CSi3 (P-6m2), +2.25% (0001) biaxial strain / r²SCAN / volume 15.4 Å³/atom
In2Co2Ge (P-3m1) / r²SCAN / volume 15.9 Å³/atom
SrI2 (P-62m) / AM05 / volume 37.4 Å³/atom; vs measured: SrI2 (Pbca): volume 41.45 Å³/atom (diffraction)
cotunnite HfO2 (Pnma), +1.2% biaxial strain in the (001) plane / PBEsol / volume 9.9 Å³/atom; vs measured: unstrained HfO2 (P21/c): volume 11.53 Å³/atom (diffraction)
MoZrSiGe (Pmm2) / HSE06 / volume 17.0 Å³/atom
Hg2Sr (Cmmm) / HSE06 (remark: doubtful: the cell's symmetry or starting geometry may have kept it from a lower structure) / volume 29.4 Å³/atom; vs measured: Hg2Sr (P6/mmm): volume 27.13 Å³/atom (diffraction)
AuV (P4/nmm), at 16 GPa / r2SCAN-L / volume 14.6 Å³/atom
Cu2CdSnS2Se2 (Fmm2) / r²SCAN / volume 22.8 Å³/atom
Ti2Nb3CN4 (P-6m2) / PET-OMat-S (machine-learned potential) / volume 10.8 Å³/atom
SiSTe (R-3m) / optB86b-vdW / volume 22.5 Å³/atom
Al4Au5Hf (P4/mmm) / PBEsol / volume 16.5 Å³/atom
ordered In0.8Al0.2As0.8Sb0.2 (R3m) / PBEsol / volume 28.3 Å³/atom
PdSi2 (I4/mcm) / LDA / volume 14.5 Å³/atom
AgCs4I3 (Cmmm), at 2 GPa / AM05 / volume 49.3 Å³/atom
PbSn2Ba3O9 (P-3m1) / r2SCAN+rVV10 / volume 14.5 Å³/atom
NbLa2AsO8 (I-4m2) / MACE-MPA-0 (machine-learned potential) / volume 16.2 Å³/atom
ordered Mg0.5Zn0.5S0.75Se0.25 (P3m1), -1% [11-20] uniaxial strain / LDA / volume 21.0 Å³/atom
CaSr2I6 (P-62m) / PBEsol / volume 34.9 Å³/atom
SnIrCa (P4/nmm) / r²SCAN / volume 23.1 Å³/atom
NaTi2BiO6 (R3) / MACE-MPA-0 (machine-learned potential) / volume 12.1 Å³/atom
PbZn4Se3Te2 (R3m) / PBEsol / volume 26.9 Å³/atom
ordered Pd2In0.5Ga0.5Al2 (C2/m) / HISS / volume 16.6 Å³/atom
Hf2Sc2O5Se2 (I4/mmm) / PBEsol / volume 15.8 Å³/atom
ordered KCuSe0.25S0.75 (Imm2), -1.2% (010) biaxial strain / PBEsol / volume 21.3 Å³/atom
chalcopyrite CuBS2 / vdW-DF2 / volume 15.3 Å³/atom
RuCuZn2 (Fm-3m) / HSE06 / volume 13.1 Å³/atom
BeO (F-43m), +1.5% biaxial strain in the (001) plane / Tersoff (force field) / volume 7.6 Å³/atom; vs measured: unstrained BeO (P63mc): volume 6.90 Å³/atom (diffraction)
Mg3LiGe8 (R-3m) / HSE06 / volume 20.5 Å³/atom
ScSbNi2O6 (R3) / SevenNet-l3i5 (machine-learned potential) (remark: not the ground state) / volume 11.2 Å³/atom
HfAuAl (F-43m) / r²SCAN / volume 20.2 Å³/atom
Ca3ZnO4 (I4/mmm) / rigid-ion Morse (force field) / volume 12.7 Å³/atom
SrBaH3Br (C2/m) / PET-OMat-S (machine-learned potential) / volume 20.4 Å³/atom